{"formula": "zinc monoselenide", "case": "-0.75% (110) biaxial strain", "xc": "DFT (PBE)", "volume per atom [Å3/atom]": 23.3, "measured": "unstrained ZnSe (F-43m): volume = 22.55 Å³/atom (diffraction)"}
{"formula": "WVSn2S8", "sg": "C2/m, no. 12", "case": "-0.75% uniaxial deformation along [010]", "xc": "DFT-LDA", "calculated bandgap energy [eV]": 0.00}